| formula | symmetry | system | method | remark | result | experimental value |
|---|---|---|---|---|---|---|
| TaN | P-6m2 | WC-type structure, under a constant hydrostatic pressure of 8 GPa | PBEsol | - | lattice constant a 2.903 Å; lattice constant c 2.855 Å | - |
| Ca$_{2}$Zn$_{3}$Sn$_{6}$ | No. 63 | axis convention c < a < b | r2SCAN | - | lattice constant a 6.365 Å; lattice constant b 26.733 Å; lattice constant c 6.362 Å | - |
| B19 MoRh | - | lattice parameters b < a < c | RPBE | the lattice has imaginary phonons at 295 K in one or more functionals | lattice constant a 4.451 Å; lattice constant b 2.767 Å; lattice constant c 4.860 Å | - |
| Na/Sc co-substituted wurtzite ZnO with cation-site fractions of 4.17% Na and 4.17% Sc | - | fully relaxed, single Zn$_{44}$Na$_{2}$Sc$_{2}$O$_{48}$ SQS | HSE06 | not checked against measurements | lattice constant a 3.274 Å; lattice constant c 5.229 Å | - |
| h-BN-like AlN with 16.7% Gd substitution on the cation sublattice, layers constrained to be planar | - | epitaxial constraint: wurtzite-phase (0001), biaxial strain 0%, single quasirandom configuration, Al$_{40}$Gd$_{8}$N$_{48}$ | PBEsol | not checked against measurements | lattice constant a 3.234 Å; lattice constant c 4.714 Å | - |
| CaTiO$_{3}$ (perovskite, 8 f.u.) with H interstitial (×2) and Ca vacancy (×1) defects | - | most favorable arrangement found, cell and ions relaxed, space group P1, referred to pseudo-cubic axes a ≤ b ≤ c | LDA | not checked against measurements | lattice constant a 3.754 Å; lattice constant b 3.771 Å; lattice constant c 3.773 Å; volume per formula unit 53.42 Å³; mean bond angle at the anions that join octahedra 151.6 degrees; largest deviation of a cell angle from 90° 1.0 degrees | - |
| layered hexagonal (held flat) Al0.67Sc0.33N with Be on 6.25% of the cation sites and compensating vacancies on 2.08% of the N sites | - | stress-free, one quasi-random Al29Sc16Be3N47 cell | PBEsol | not checked against measurements | lattice constant a 3.419 Å; lattice constant c 4.273 Å | - |
| Ca-substituted perovskite BaTiO$_{3}$ (3 Ca on Ba sites per 8 formula units) | - | zero-stress SQS, single configuration, sp. gr. Pmm2, pseudocubic c ≥ b ≥ a | PBEsol | not checked against measurements | lattice constant a 3.895 Å; lattice constant b 3.896 Å; lattice constant c 4.056 Å; volume per formula unit 61.55 Å³ | - |
| Mg/Ta co-substituted wurtzite AlN with cation-site fractions of 4.17% Mg and 2.08% Ta | - | fully relaxed, single Al$_{45}$Mg$_{2}$TaN$_{48}$ SQS | LDA | not checked against measurements | lattice constant a 3.108 Å; lattice constant c 4.954 Å | - |
| rutile-type TiO$_{2}$ with 2 substitutional Ga on the Ti sublattice and 2 interstitial Li per 8-formula-unit cell | - | most stable configuration found, cell and ions fully relaxed, C2 symmetry, ideal rutile axes (a ≤ b) | r2SCAN+rVV10 | not checked against measurements; functionals give different forms of the rutile cell | lattice constant a 4.835 Å; lattice constant b 4.890 Å; lattice constant c 2.886 Å; volume per formula unit 33.94 Å³; largest deviation of a cell angle from 90° 5.8 degrees | - |
| polar Pca2₁ phase of Hf$_{0.5}$Zr$_{0.5}$O$_{2}$ with 9.38 cat.% Pb and compensating vacancies on 4.69% of O sites | - | fully relaxed, single Zr$_{15}$Hf$_{14}$Pb$_{3}$O$_{61}$ SQS | HSE06 | not checked against measurements | lattice constant a 5.313 Å; lattice constant b 5.050 Å; lattice constant c 5.141 Å | - |
| Ni2TaAl | Fm-3m | - | RPBE | the lattice has imaginary phonons at 295 K in one or more functionals | lattice constant a 6.0291 Å | a = 5.96 Å |
| W | Im-3m | - | RPBE | - | lattice constant a 3.1972 Å | a = 3.16 Å (bcc, pyrolytic deposit) |
| hcp Ca | - | - | PBEsol | - | lattice constant a 3.849 Å; lattice constant c 6.357 Å | a = 3.98, c = 6.52 Å (β, hcp) |
| ScCu$_{2}$ | No. 139 | - | PBEsol | - | lattice constant a 3.251 Å; lattice constant c 8.2456 Å | - |
| In-doped wurtzite AlN with In on 25% of cation sites, confined to alternate (0001) planes | - | Al$_{36}$In$_{12}$N$_{48}$ supercell, zero stress | PBEsol | not checked against measurements | lattice constant a 3.211 Å; lattice constant c 5.201 Å | - |